Simulation summary

We ran DFT (r2SCAN) on MgPdIn$_{4}$ (I4/mcm, #140) and found that its formation energy is -0.3 eV per atom.
We ran DFT (r2SCAN) on Ta$_{2}$MoBe$_{2}$ (P4/mbm, #127) and found that its formation energy is -0.3 eV per atom.
When ε-TaN (P$\bar{6}$2m, #189) is calculated with DFT (r2SCAN), the formation energy is -1.4 eV per atom. When TaN (phase not stated) is measured, the formation enthalpy is -58.2 kcal/mol (298 K).
When FeB-type YPt is calculated with DFT (r2SCAN), the formation energy is -1.4 eV per atom. Experiment gives it a formation enthalpy of -208 kJ/mol, or -1.078 eV/atom (powder, direct synthesis calorimetry at 1473 K).
When K$_{2}$MgSnTe$_{4}$ (I$\bar{4}$2m, #121) is calculated with r²SCAN+rVV10, the formation energy is -0.9 eV per atom.
When Zr$_{2}$NiGe (P2$_{1}$/m, #11) is calculated with DFT (r2SCAN), the formation energy is -0.7 eV per atom.
We ran DFT (r2SCAN) on Y2CoGa8 (P4/mmm) and found that its formation energy is -0.5 eV per atom.
When Hg$_{2}$GeO$_{4}$ (Pnma, #62) is calculated with DFT (r2SCAN), the formation energy is -0.9 eV per atom.